Formula, Symmetry, Theory, Mean atomic volume [Å^3/atom], observed
V₃Zn₂N, P4₁32, r2SCAN, 11.6, -
AuRuTe₄, P2/m, r2SCAN, 27.1, -
Bi₂₄V₂O₄₁, P222, r2SCAN, 16.2, -
Ir₂Al₃, Immm, r2SCAN, 13.8, -
CsSCN, Pnma, r2SCAN, 26.7, volume = 26.31 Å³/atom (diffraction)
GePN3, P21, r2SCAN+rVV10, 11.8, -
Sr₂Ni₉Zn, Cmmm, r2SCAN, 14.4, -
CaMnO₃ (calcium manganese oxide), R3̄, r2SCAN, 11.5, -